First-principles data

Pd₃Al₂GaO₆ [C2/m, no. 12] / RPA@r²SCAN / ΔE_mix vs. R-3m PdGaO₂ and R-3m PdAlO₂ -11.22 meV/atom
MnCo₂Ga₃ [P4/mmm, no. 123] / r2SCAN meta-GGA / magnetization M 0.43 μ_B/atom
BaPdAsO₆ [P312, no. 149] / HSE06 hybrid DFT / atomic volume 14.2 Å3/atom
Zr₂CS (zirconium sulfocarbide) [R3m, no. 160] / DFT-LDA / atomic volume 14.8 Å3/atom [experiment: Zr2CS (P63/mmc): volume = 15.12 Å³/atom (diffraction)]
Au2ZnGeTe4 [I-4] / r2SCAN meta-GGA / atomic volume 29.9 Å3/atom
ScAlB2N4 [Pm] / RS-DDH / calculated bandgap energy 3.80 eV
CsRb2Mg3H9 [R3m] / DFT (PBEsol) / incompressibility 26 GPa
ZnNi2In [P4/mmm] / r2SCAN meta-GGA / lowest optical phonon frequency at Γ (imaginary shown as negative) 117.4 cm^-1